Simulation summary

Calculations on TaHfC2 in P4/mmm with PBEsol yield a K0 of 300 GPa.
In the lab, unstrained HfO2 (monoclinic, P21/c) shows a smallest direct gap of 5.61 eV (powder, 300 K, diffuse reflectance). With HSE06@PBE, we obtain for hafnia in P4_2/nmc (+2.4% uniaxial strain parallel to [001]) a theoretical minimum direct band gap of 6.532 eV.
Calculations on Sr2HfZrO6 in P4/mmm (constrained to the Sr2HfTiO6 lattice) with AM05 (remark: doubtful) yield a hole effective mass mh* harmonically averaged over directions of 1.162 m_e.
Calculations on GaAlP2 in P-4m2 with GFN1-xTB (tight binding) yield an energy relative to the ordered R3m structure of -3.847 meV atom⁻¹.
In experiments on unstrained Te (P3121), the volume is 33.94 Å³/atom (diffraction). Calculations on tellurium in Pm-3m (+1% (001) biaxial strain) with rSCAN yield a cell volume per atom of 32.8 Å^3/atom.
Calculations on Sc3Ga2AlN6 in Cm (external pressure of 8 GPa) with LDA yield a theoretical Eg of 1.87 eV.
Calculations on LaLuTi2O6 in I-42m with SevenNet-l3i5 (machine-learned potential) yield a formation energy of -3.15 eV/atom.
Calculations on TiPt3Al8 in C222 with PET-OMat-S (machine-learned potential) yield a cell volume per atom of 17.0 Å^3/atom.
With AM05, we obtain for Au2Cu in P-3m1 (+0.75% (0001) biaxial strain) a cell volume per atom of 15.4 Å^3/atom.
Calculations on In3Ga4AlAs8 in Pm with PBE+D3(BJ) (remark: doubtful: it includes the strain energy of another functional's geometry) yield a formation energy of -0.25 eV/atom.
With PBE, we obtain for Mg2Co11In7 in P2/m a net magnetization of 0.66 μB per atom.
As measured, unstrained SnO2 (rutile (cassiterite), P42/mnm) has a highest zone-centre phonon of 773 cm⁻¹ (Raman). Calculations on rutile tin dioxide in P4_2/mnm (+2.4% (110) biaxial strain, out-of-plane dimension fixed) with PBE (remark: without LO-TO splitting) yield a maximum zone-center phonon frequency (no LO-TO splitting) of 643 cm⁻¹.
With PET-MAD-S 1.6 (machine-learned potential), we obtain for Ga2PSb in P-4m2 (+0.5% (001) biaxial strain) a minimum optical phonon frequency ω_min at the Γ point (imaginary modes negative) of 78.99 cm⁻¹.
In experiments on Li2HfO3 (monoclinic, C2/c), the formation enthalpy is -1774 kJ/mol, or -3.0644 eV/atom (298 K). Calculations on lithium hafnate in C2/m with PBE (remark: doubtful: it includes the strain energy of another functional's geometry) yield a formation energy of -2.73 eV/atom.
With LAK, we obtain for TaNb7N8 in P2/m a theoretical Eg of 0.00 eV.
With SevenNet-l3i5 (machine-learned potential), we obtain for CaCdZn4O6 in Cm a cell volume per atom of 14.0 Å^3/atom.